Calculated properties

PbSnO2, two-dimensional (2D) nanosheet, ΔL/L0 = +2% along the in-plane direction orthogonal to a shortest lattice vector, other dimensions clamped | DFT (PBE) | ionization potential: 4.59 eV
monoclinic Ga5P2As2Sb (Cm), ε_biax = +2% in the (001) plane | DFT (PBEsol) | calculated Eg (direct): 0.402 eV
hexagonal Gd2O3 (P6/mmm) | DFT (PBEsol) | volume per atom: 19.1 Å³ per atom; vs lab value: Gd2O3 (Ia-3): volume 15.70 Å³/atom (diffraction)
Ga2SeS, two-dimensional (2D) nanosheet | HSE06@PBE | calculated Eg (direct): 3.360 eV
WMoS4, two-dimensional (2D) nanosheet, biaxial in-plane strain ε = +2.25% | DFT (PBEsol) | average nearest-neighbour interatomic distance: 2.408 Å | thickness d from the bottommost to the topmost atom: 3.079 Å | d_min(S–first shell): 2.405 Å | longest S–neighbour distance in the first coordination sphere: 2.417 Å
tetragonal K2PtCl4 (P4/mmm) | DFT (PBE) (remark: without LO-TO splitting) | highest optical phonon frequency at Γ: 317 cm^-1; vs lab value: highest zone-centre phonon 333 cm⁻¹ (vibrational spectroscopy)
trigonal MgGe2WO5 (P3m1) | DFT (r2SCAN) | calculated band gap: 0.00 eV
monoclinic W4Se5Te3 (Cm), ε_biax = +2.4% in the (100) plane, all other strains zero | PBE+D3(BJ) | average electron effective mass: 0.63 m0
Laves phase KBi2 | PET-OMat-S (machine-learned potential) | longitudinal acoustic velocity (polycrystalline average): 2.586 km/s | shear sound speed (polycrystalline): 1.312 km/s | Debye temperature (elastic): 131.6 K; vs lab value: Debye temperature 123.4 K (single crystal, calorimetric, low-temperature specific heat)
InGa4AlAs6 (P3m1), -0.5% uniaxial strain along [0001] | DFT (PBEsol) (remark: doubtful: the gap is so narrow that the bands may be inverted) | average electron effective mass: 0.03 m0
rhombohedral HgZn4S3Se2 (R3m) | PET-MAD-S 1.6+D3(BJ) (machine-learned potential) | elastic tensor component C44: 22.50 GPa | Hill-averaged Poisson ratio: 0.326 | longitudinal acoustic velocity (polycrystalline average): 4.327 km/s | shear sound speed (polycrystalline): 2.199 km/s | Debye temperature (elastic): 263.0 K
tetragonal PbBr2 (P42/mnm), ε_biax = +1% in the (001) plane, all other strains zero | DFT (PBEsol) (remark: without LO-TO splitting) | highest optical phonon frequency at Γ: 144 cm^-1
monoclinic ZrTiO4 (Pc), ε_biax = -3.6% in the (010) plane | DFT (PBEsol) | average electron effective mass: 2.04 m0
η2-AlCu, ε_biax = +1.2% in the (001) plane | rev-vdW-DF2 | near-Fermi-level density of states (DOS, window half-width ≈ 0.2 eV): 0.202 states/eV per atom
rhombohedral CdZn4S4Te (R3m), ε_biax = -1% in the (0001) plane | WC (remark: doubtful: the gap is so narrow that the bands may be crossed or inverted) | calculated Eg (direct): 0.121 eV
CuPt-ordered Ga2PAs (R3m) | DFT (r2SCAN) | calculated Eg (direct): 1.513 eV; vs lab value: GaP0.5As0.5 (alloy, F-43m): smallest direct gap 2.04 eV (polycrystal, 1e+17 carriers per cm³, 300 K, electroreflectance)